First-principles data

## YTiSbO₆ in No. 33
r2SCAN results
mass density: 5.57 g/cm^3
decomposition energy ΔEd (compound minus competing phases): -16 meV per atom
atomisation energy per atom: 6.01 eV per atom

## (11̄1) Y₁₆Mo₁₅O₄₈Se surface in No. 2
r2SCAN+U results
surface energy per unit area: 1.4 J/m^2

## (113) Fe₅Ni₇ surface in No. 123
r2SCAN results
remark: on (113), C next to Fe, H to Fe and Ni
r2SCAN activation energy for CH₄ dissociation from the gas phase: 0.904 eV
CH₄ dissociation TS energy (r2SCAN): 0.90 eV

## Li₂MnZrO₄ in No. 119
r2SCAN+U results
mass density: 4.45 g/cm^3
decomposition energy ΔEd (compound minus competing phases): 19 meV per atom

## Ba₈Sr₇CaTi₁₆O₄₈ in No. 107
r2SCANh results
total magnetic moment per atom: 0.0 Bohr magnetons per atom

## Mg₂MoO₄ in No. 91
r2SCAN+U results
mass density: 4.39 g/cm^3
decomposition energy ΔEd (compound minus competing phases): 30 meV per atom

## Sc2CuGe in P21/m, (012) surface
r2SCAN results
surface energy per unit area: 1.2 J/m^2

## (101̄1) Ba₈La₁₅WO₃₂ surface in No. 166
r2SCAN results
surface energy per unit area: 0.7 J/m^2

## (101) Ta₄CoBe surface in No. 124, spin-paired calculation
r2SCAN results
surface energy per unit area: 3.0 J/m^2

## Zr3Al3C5 in P63/mmc
r2SCAN results
E_f: -0.7 eV per atom

## Ag₂HgGeTe₂S₂ in No. 5, neutral tellurium-site vacancy
r2SCAN+rVV10 results
vacancy-induced change in total magnetic moment: 0.00 μ_B

## (111) NbWB₂ surface in No. 38
r2SCAN results
r2SCAN molecular adsorption energy of H₂: -0.58 eV

## rhombohedral BiAlO3 in R3c, Al vacancy
the study of a defect (r2SCAN, against HSE06's band edges) results
defect formation enthalpy at mid-gap EF under the growth conditions most favourable to the defect: 1.14 eV

## CeNiCu in No. 12
r2SCAN results
remark: the magnetic order is undecided
total magnetic moment per atom: 0.0 Bohr magnetons per atom

## Ba₂HfTiO₆ in No. 99
r2SCAN results
bulk modulus: 154 GPa

## ZnIn₂SnP₄ in No. 121, palladium at the indium position
the study of a defect (r2SCAN, against HSE06's band edges) results
defect formation enthalpy at mid-gap EF under the growth conditions most favourable to the defect: 2.24 eV

## GaAl₂N₃ in No. 8
r2SCAN results
mass density: 4.27 g/cm^3
decomposition energy ΔEd (compound minus competing phases): 6 meV per atom
atomisation energy per atom: 5.36 eV per atom

## Cu₁₆Zn₇GeSi₈S₃₂ in No. 8
r2SCANh results
E_f: -0.7 eV per atom

## PrOS in No. 64
r2SCAN results
average volume per atom: 19 Å3/atom

## CuZn2InS4 in Pmn21
r2SCAN results
mass density: 4.45 g/cm^3
decomposition energy ΔEd (compound minus competing phases): 8 meV per atom
atomisation energy per atom: 3.43 eV per atom

## alpha-LiBi
r2SCAN+rVV10 results
average volume per atom: 24 Å3/atom

## (101) BiTaO₄ surface in No. 52
DD-RSH-CAM, as a correction to r2SCAN results
depth of the valence band maximum below the vacuum level from DD-RSH-CAM: 7.17 eV
electron affinity (EA) from the DD-RSH-CAM hybrid functional: 1.95 eV

## GdDy₃Ni₄ in No. 6
r2SCAN, from the Fermi surface results
mean plasma frequency: 3.41 eV

## SrMg₂Ga₂N₄ in No. 8
HSE06 with spin-orbit coupling where it matters, at 300 K results
electron density-of-states effective mass (HSE06): 0.23 m_0

## Sc₃Se₂S₂ in No. 65
r2SCAN results
shear modulus μ: 51 GPa
tensile modulus: 124 GPa

## Ge₂TeSe in No. 6, interstitial magnesium atom
the study of a defect (r2SCAN+rVV10, against HSE06's band edges) results
defect formation enthalpy at mid-gap EF under the growth conditions most favourable to the defect: 2.77 eV
energy to form the interstitial from its elemental reservoir at a mid-gap Fermi level: 0.27 eV

## clinopyroxene CaMgSi₂O₆
r2SCAN results
average volume per atom: 11 Å3/atom
experiment: volume 10.98 Å³/atom (diffraction)

## wurtsalt ZnZrN₂ in No. 156
HISS results
band gap calculated with HISS: 3.77 eV
computed Eg^dir − Eg (HISS): 0.81 eV

## Li₂SiF₆ in No. 150
r2SCAN+rVV10 results
average volume per atom: 9 Å3/atom

## MnSiF₆ in No. 148
r2SCAN results
mass density: 3.43 g/cm^3
decomposition energy ΔEd (compound minus competing phases): -51 meV per atom
atomisation energy per atom: 4.89 eV per atom

## Y8CrNi8Bi7 in F-43m
r2SCAN results
bulk modulus: 85 GPa

## Ba₃AlAs₃ in No. 64
r2SCAN (on a learned potential's structures, which DFT didn't relax again where its forces were small, with any size correction from that potential's own relaxations) results
Em (He_i, lowest-barrier path): 0.55 eV